Computed values

Task: estimate the r2SCAN, at 300 K with vibrations result for Ti2SnC MAX phase (P63/mmc).
Answer: volume 15 Å³/atom

Task: estimate the PBE0 result for fergusonite samarium niobate.
Answer: volume 13 Å³/atom

Q: What does revPBE+D3 give for rhombohedral Co3Lu (R-3m)?
A: The volume is 14 Å³/atom.

Q: What does rVV10 give for demicheleite-(I) (bismuth sulfoiodide)?
A: The volume is 32 Å³/atom.
Measurements on it find a volume of 29.62 Å³/atom (diffraction).

Q: What does SCAN give for monoclinic BiVO8Se2 (P21/c)?
A: The volume is 14 Å³/atom.
Measurements on it find a volume of 13.71 Å³/atom (293 K, diffraction).

Q: What does SCAN give for orthorhombic Zn2Ca (Imma)?
A: The volume is 20 Å³/atom.

Q: What does MACE-MPA-0 (a learned potential that was trained on PBE), at its own relaxed structure and not DFT's give for klockmannite copper(II) selenide (P63/mmc)?
A: The volume is 21 Å³/atom.
As measured, CuSe (P63/mmc) has a volume of 19.31 Å³/atom (diffraction).

Task: estimate the vdW-DF-cx result for Heusler SnMnPd2.
Answer: volume 16 Å³/atom
In experiments on it, the volume is 16.25 Å³/atom (diffraction).

Q: What does revPBE+D3 give for tetragonal TiCu2Rb2S4 (P42/mcm)?
A: The volume is 22 Å³/atom.
In experiments on it, the volume is 22.95 Å³/atom (153 K, diffraction).

Task: estimate the r2SCANh result for MnP-type IrSi (Pnma).
Answer: volume 14 Å³/atom
In experiments on it, the volume is 13.99 Å³/atom (diffraction).

Task: estimate the HSE06 result for rhombohedral cesium germanium triiodide (CsGeI3) (R3m).
Answer: volume 45 Å³/atom
In experiments on it, the volume is 42.79 Å³/atom (293 K, diffraction).

Q: What does r2SCAN0 give for Cs2CO3 (P21/c)?
A: The volume is 21 Å³/atom.
In the lab, Cs2CO3 (P21/c) shows a volume of 21.21 Å³/atom (diffraction).